r2SCAN+SOC run on AlB2-type CrB2 in P6/mmm, +2.25% shear strain between [1-100] and [11-20] finished: electronic density of states near the Fermi level (within about 0.2 eV) = 0.395 states/eV per atom, largest on-site spin moment = 2.157 μ_B, largest magnitude of the atomic orbital moment μL = 0.010 μ_B [lab value: CrB2 (P6/mmm): ordered moment 0.5 μB (for Cr, in a cycloidal order, by neutron scattering, on a very thin sample)]
rMS-RPBEl run on Cu3Ni in Pm-3m, cubic finished: atomic volume = 11.2 Å^3/atom
DD-RSH-CAM run on NaLi2InP2 in P-3m1, trigonal finished: theoretical direct band gap = 1.290 eV
PBEsol run on Ga4AlAsBi4 in R3m, rhombohedral, with the lattice vectors of Ga4AlAsSb4 finished: theoretical VBM–CBM gap = 0.00 eV
PBEsol run on Mg4SSe3 in Pmmm, orthorhombic (remark: without LO-TO splitting) finished: highest optical phonon frequency at Γ = 295 cm^-1
r2SCAN+rVV10 run on Mo2SSe3 in P-1 (remark: without LO-TO splitting) finished: highest optical phonon frequency at Γ = 434 cm^-1
r2SCAN run on rock salt InN, sheared by +4.5% between the [110] and [001] axes (remark: without LO-TO splitting) finished: highest optical phonon frequency at Γ = 282 cm^-1 [lab value: InN (F-43m): highest zone-centre phonon 457 cm⁻¹ (film, Raman scattering)]
vdW-DF run on RhPt3 in Pm-3m, cubic finished: electronic density of states near the Fermi level (within about 0.2 eV) = 2.026 states/eV per atom
r2SCAN run on La3YO in Pm-3m, cubic, pressure: 2 GPa finished: min. optical phonon freq. at Γ (imag. as negative) = 86.45 cm^-1
r2SCAN run on BaCdSn2Se4 in C2/m, monoclinic finished: atomic volume = 29.2 Å^3/atom
r2SCAN run on GaHBr in Immm, orthorhombic finished: E_form = -0.38 eV/atom
LDA run on Ag3C3N3Te2S in Cm, monoclinic finished: atomic volume = 24.9 Å^3/atom